ordered GaSe$_{0.875}$S$_{0.125}$ (space group P3m1, #156), -1.2% isotropic strain within the (0001) plane; HSE06@PBE; calculated min. direct gap 1.848 eV
Ba$_2$CuSe$_3$ (space group P$\bar{6}$, #174); PW91; V/N 40 Å³ per atom
VAsCl (space group Amm2, #38); PBE+D3(BJ); V/N 18 Å³ per atom
Hf$_2$TiN$_2$O (space group I4/mmm, #139); PBEsol; formation energy from the elements -2.0 eV atom⁻¹
YbSiCO (space group P3m1, #156), lattice parameters set to EuSiCO values; PBEsol; mean nearest-neighbour distance 1.980 angstrom; mean distance between the ytterbium site and the 4 closest atoms 2.290 angstrom
Cu$_2$GaAlO$_4$ (space group Pnnm, #58), -4.5% isotropic strain within the (001) plane; TASK; m$_e$* 0.69 m0
TiVCN (space group R3m, #160); r2SCAN+rVV10; electronic density of states near the Fermi level (within about 0.2 eV) 0.397 states/eV per atom; average Fermi velocity 4.507 10⁵ m/s
SrBi$_2$Ta$_2$O$_9$ (SBT) (space group I4/mmm, #139); r2SCAN; unit-cell edge length a 3.911 angstrom; lattice parameter c 24.70 angstrom; density ρ 8.891 g/cc; mean nearest-neighbour distance 2.107 angstrom; minimum distance from Bi to its nearest neighbors 2.307 angstrom; maximum distance from Bi to its first-shell neighbors 2.307 angstrom; vs experiment: a = 3.927, c = 25.142 Å (diffraction); SrBi2Ta2O9 (Cmc21): density = 8.801 g/cm³ (from XRD lattice parameters)
Zn$_3$S$_2$Te (space group P3m1, #156); PBE; V/N 23 Å³ per atom
Al$_2$GaP$_3$ (space group Cc, #9), +1.5% isotropic strain within the (001) plane; GFN1-xTB (tight binding); V/N 22 Å³ per atom
ZrPd4AuZn2 (space group R-3m); PBEsol; electronic density of states near the Fermi level (within about 0.2 eV) 0.556 states/eV per atom
TaNb6N7 (space group R-3); LDA; electronic density of states near the Fermi level (within about 0.4 eV) 0.427 states/eV per atom